First-principles data

According to r2SCAN+SOC, TaTiVMo5 in I4mm has a mean density of states in a window of roughly ±0.2 eV centred on E_F of 0.685 states/eV per atom.

At the HSE06+D3 level, monoclinic C2H6N4Se2 in #14 (under 1.5 GPa) shows a computed smallest direct gap of 2.039 eV.

According to GGA-PBEsol, monoclinic Hf3Ta2N5 (hafnium tantalum nitride) in #12 (under biaxial strain of +2.4% in the (001) plane) has a mean density of states in a window of roughly ±0.2 eV centred on E_F of 0.311 states/eV per atom, an energy relative to the unstrained structure of 21.20 meV per atom and a mean in-plane stress σ_∥ (positive = tensile) of 12.78 GPa.

According to SevenNet-l3i5 (machine-learned potential), tetragonal Pt-Ni-Sn compound Pt2NiSn in #123 (remark: without LO-TO splitting) has a highest optical phonon frequency at Γ of 187 cm-1.

At the MS0 level, tetragonal Y-Hf-Ir compound Y2HfIr3 in #123 shows a mean density of states in a window of roughly ±0.2 eV centred on E_F of 0.406 states/eV per atom.

At the r2SCAN meta-GGA level, trigonal VNb3C2N2 in #156 shows a theoretical density of 7.442 g/cm3, an average nearest-neighbour interatomic distance of 2.184 Å, an a-axis lattice constant of 2.958 Å, a unit cell dimension c of 11.24 Å and a mean bond length between the V site and its 6 nearest neighbours of 2.142 Å.

At the MACE-MPA-0 (machine-learned potential) level, Ni7AgIn4 in Imm2 shows a lowest q = 0 optical phonon frequency ν_opt (minus sign if imaginary) of -56.26 cm-1.

At the HSE06 hybrid DFT level, hexagonal Ga4SbN3 in #186 shows a computed band-gap energy of 0.23 eV.

At the HSEsol level, K2TiBr6 in I4/m shows a computed smallest direct gap of 2.757 eV and a median optical excitation energy of 7.124 eV.

According to GGA-PBEsol, monoclinic Ge2SeTe in #8 (remark: without LO-TO splitting) has a highest optical phonon frequency at Γ of 181 cm-1.

At the r2SCAN+D3(BJ) level, triclinic C12H12Br4CuN2 in #2 shows a longest Cu–neighbour distance in the first coordination sphere of 2.451 Å.

At the GGA-PBEsol level, orthorhombic PuRu2Si2 (plutonium ruthenium silicide) in #69 (+3.6% biaxial strain in (001), no Poisson relaxation) (remark: not the ground state) shows a mean density of states in a window of roughly ±0.4 eV centred on E_F of 1.806 states/eV per atom, a largest local spin magnetic moment μ_spin of 4.960 μB, an energy relative to the unstrained structure of 45.87 meV per atom and a mean in-plane stress σ_∥ (positive = tensile) of 11.87 GPa.

According to GGA-PBEsol, cubic Co8Fe4Si3Ge in #221 has a mean density of states in a window of roughly ±0.4 eV centred on E_F of 1.175 states/eV per atom, a spin polarisation near the Fermi level of -67.80 % and a largest local spin magnetic moment μ_spin of 2.678 μB.

According to GGA-PBEsol, Pt2Si in I4/mmm (+2% uniaxial strain along [110]) has a computed band-gap energy of 0.00 eV.

According to r2SCAN+D4, rhombohedral As4Te3 in #166 (lattice fixed to that of As4Se3) has a mean density of states in a window of roughly ±0.2 eV centred on E_F of 0.197 states/eV per atom.

According to HSE06 hybrid DFT, tetragonal La8AsP3Sb4 in #139 has a G_Hill of 39.80 GPa, a modulus of elasticity (Hill average) of 98.77 GPa, an elastic stiffness coefficient c11 of 113.4 GPa, an elastic stiffness coefficient c12 of 56.18 GPa, an elastic stiffness coefficient c13 of 20.77 GPa and an elastic stiffness coefficient c33 of 149.3 GPa.

According to GGA-PBEsol, hexagonal U-Ni-Al compound U2Ni3Al in #194 has a formation energy per atom of -0.28 eV atom⁻¹.

At the rVV10 level, triclinic C51H33Cl3O4S4 in #1 shows a lowest q = 0 optical phonon frequency ν_opt (minus sign if imaginary) of 32.74 cm-1.

At the r2SCAN meta-GGA level, rock-salt titanium(IV) carbide in #225 (uniaxially strained by -0.5% along [110]) shows a V/N of 10.1 Å^3/atom. When unstrained TiC (Fm-3m) is measured, the volume is 10.13 Å³/atom (diffraction).

At the rSCAN level, half-Heusler TiPtGe in F-43m (-0.75% uniaxial strain along [110]) (remark: doubtful) shows an electron effective mass of 0.55 mₑ.

At the r2SCAN meta-GGA level, orthorhombic V-Mo-Sn compound VMo4Sn in #65 shows a mean density of states in a window of roughly ±0.2 eV centred on E_F of 0.925 states/eV per atom.

According to HSE06+D3, C6H2Cl2O4 in P21/c (+2% biaxial strain in the (001) plane, other dimensions held) has a computed smallest direct gap of 2.130 eV, an energy relative to the unstrained structure of 0.437 meV per atom and a mean in-plane stress σ_∥ (positive = tensile) of 0.618 GPa.

According to GGA-PBEsol, Mn2FeCoN4 in I-4 has a mean density of states in a window of roughly ±0.2 eV centred on E_F of 0.879 states/eV per atom.

According to GGA-PBEsol, tetragonal Pt-Ni-Cd compound Pt4NiCd in #123 has a V/N of 14.8 Å^3/atom.